Calculated properties

PBEsol run on hexagonal Sc3CuAl3Ge2 in P-62m, No. 189 (remark: without LO-TO splitting) finished: highest phonon wavenumber at q = 0 (without LO–TO splitting) = 349 cm⁻¹
PBEsol run on orthorhombic Zr2Co2Ni in Immm, No. 71 finished: elastic Debye temperature θD = 288.1 K
MACE-MPA-0 (machine-learned potential) run on V2Fe in Cmcm, on the lattice of Ti2Fe finished: min. optical phonon freq. at Γ (imag. as negative) = 115.1 cm⁻¹
PET-OMat-S (machine-learned potential) run on Cu2Ge3S2Se3 in R3m, at 0.5 GPa (remark: without LO-TO splitting) finished: highest phonon wavenumber at q = 0 (without LO–TO splitting) = 233 cm⁻¹
MACE-MPA-0 (machine-learned potential) run on rhombohedral BaB2PbO6 in R-3, No. 148, (10-10) biaxial strain, ε = +2% finished: cell volume per atom = 14.6 Å3/atom
MACE-MPA-0 (machine-learned potential) run on Cs2Li4BiSb in Pmm2 finished: cell volume per atom = 33.6 Å3/atom
HSE06 run on hexagonal ThTlInF6 in P-6, No. 174, (0001) biaxial strain, ε = +1.5% finished: theoretical minimum direct band gap = 3.480 eV, E_strain = 2.142 meV/atom, mean in-plane stress (negative in compression) = 1.224 GPa
PBEsol run on tetragonal Pb4CGe3 in P-4m2, No. 115, (001) biaxial strain, ε = -3% finished: cell volume per atom = 27.3 Å3/atom
r2SCAN run on trigonal Ta4W2Ru3 in P-3m1, No. 164 finished: DOS near EF (about ±0.2 eV) = 0.877 states/eV per atom
r2SCAN run on hexagonal CsZnAs in P6_3/mmc, No. 194 finished: enthalpy of formation = -0.56 eV per atom
r2SCAN run on chalcopyrite CdGeAs2 in I-42d, +3% uniaxial strain along [110] finished: lattice parameter a = 6.071 angstrom, unit-cell edge length c = 11.09 angstrom, crystallographic density Dx = 5.443 g/cm3, avg. NN distance rNN = 2.496 angstrom, d_min(As–first shell) = 2.445 angstrom, maximum first-shell As–neighbour separation r_max = 2.682 angstrom; vs measured: unstrained CdGeAs2 (chalcopyrite, I-42d): a = 5.943, c = 11.217 Å (298 K), density = 5.6 g/cm³ (298 K, crystalline)
PBEsol run on tetragonal ordered CdS0.4Se0.2Te0.4 in I-4m2, No. 119 finished: elastic Debye temperature θD = 181.7 K
r2SCAN run on cubic TaNiSi in F-43m, No. 216, (001) biaxial strain, ε = -2% finished: DOS near EF (about ±0.2 eV) = 0.678 states/eV per atom, mean Fermi speed = 4.046 10⁵ m/s, direction-averaged Drude plasma frequency = 4.779 eV, ab-plane unscreened plasma frequency = 4.899 eV, free-carrier plasma energy in the c direction = 4.530 eV, ρ0λ averaged over transport directions = 9.471 10⁻¹⁶ Ω m²
r2SCAN run on YAu2Ge2 in I4/mmm finished: DOS near EF (about ±0.2 eV) = 0.242 states/eV per atom
PBEsol run on C5Si3 in Cm finished: min. optical phonon freq. at Γ (imag. as negative) = 267.4 cm⁻¹
PBEsol run on trigonal ordered Ba0.5Sr0.5CuP in P-3m1, No. 164 (remark: without LO-TO splitting) finished: highest phonon wavenumber at q = 0 (without LO–TO splitting) = 262 cm⁻¹
r2SCAN+SOC run on cubic Ta3Sn in Pm-3n, No. 223, (001) biaxial strain, ε = -1.2% finished: cell volume per atom = 18.3 Å3/atom; vs measured: unstrained Ta3Sn (Pm-3n): volume = 18.36 Å³/atom (diffraction)
LDA run on CoPdZn2N in P4/mmm finished: cell volume per atom = 11.6 Å3/atom
r2SCAN run on rhombohedral Li2AgBiI6 in R3, No. 146 finished: electron effective mass = 0.80 m0
PBEsol run on monoclinic CaPbS2 in C2/m, No. 12 finished: bulk modulus = 60 GPa
HSE06 run on monoclinic ordered GeS0.5Te0.5 in Cm, No. 8, (001) biaxial strain, ε = -1% finished: theoretical minimum direct band gap = 1.045 eV, E_strain = 0.857 meV/atom, mean in-plane stress (negative in compression) = -0.543 GPa
LDA run on orthorhombic tantalum pentoxide (Ta2O5) in Cmmm, No. 65 finished: cell volume per atom = 13.5 Å3/atom; vs measured: Ta2O5 (Pmmm): volume = 12.73 Å³/atom (diffraction)
r2SCAN run on orthorhombic ordered Mn3GaSn0.5Si1.5 in Cmmm, No. 65 (remark: doubtful: it relaxed to a cell whose proportions differ from the given one's by over 8%) finished: Poisson's ratio from the Hill-averaged bulk and shear moduli = 0.200, longitudinal wave speed cL in a polycrystal = 4.442 km/s, shear sound speed (polycrystalline) = 2.719 km/s, elastic Debye temperature θD = 373.8 K
r2SCAN run on LaNi2P2 in I4/mmm, at 2.5 GPa finished: ρλ along the c-axis = 12.69 10⁻¹⁶ Ω m²
HSE06 run on Ta2WTi2 in I4mm finished: theoretical energy gap = 0.00 eV
HSE06 run on monoclinic CsRbSnBrCl3I2 in C2, No. 5 finished: cell volume per atom = 38.6 Å3/atom
EV93 run on cubic ordered Mg0.75Hg0.25S in P-43m, No. 215, +3% biaxial strain in (110), no Poisson relaxation finished: mean high-frequency relative permittivity = 4.505, directionally averaged long-wavelength refractive index = 2.123
r2SCAN run on hexagonal Fe3Pt3Sb2As in P-6, No. 174, with the lattice vectors of Fe3Ni3Sb2As finished: total magnetic moment per atom = 0.86 μB/atom
MS-B86bl run on orthorhombic Ba2CuS3 in Immm, No. 71 finished: DOS near EF (about ±0.2 eV) = 0.115 states/eV per atom
r2SCAN run on In2Ga3As3Sb2 in R3m, on the lattice of In2Ga3P3Sb2 finished: avg. NN distance rNN = 2.508 angstrom, mean distance between the arsenic site and the 4 closest atoms = 2.513 angstrom
TM run on Ca2Rh3As in R-3m finished: DOS near EF (about ±0.2 eV) = 0.525 states/eV per atom
HSE06 run on triclinic BeZnSn2P2As2 in P1, No. 1, with the lattice vectors of BeZnGe2P2As2 finished: theoretical energy gap = 1.30 eV